{"compound": "Ba3Al2Si2", "space_group": "Immm", "system": "-1.5% equibiaxial strain in (100)", "method": "GGA-PBEsol", "volume [Å³/atom]": 30, "experimental value": "unstrained Ba3Al2Si2 (Immm): volume = 29.86 Å³/atom (diffraction)"}
{"compound": "IrRhCo8", "space_group": "P3m1", "system": "-1.5% equibiaxial strain in (0001)", "method": "GGA-PBE", "lattice constant a [Å]": 2.548, "lattice constant c [Å]": 20.54, "density [g/cm³]": 11.02, "mean distance to the nearest neighbour [Å]": 2.489, "shortest distance from Ir to its first shell of neighbours [Å]": 2.548, "longest distance from Ir to its first shell of neighbours [Å]": 2.627}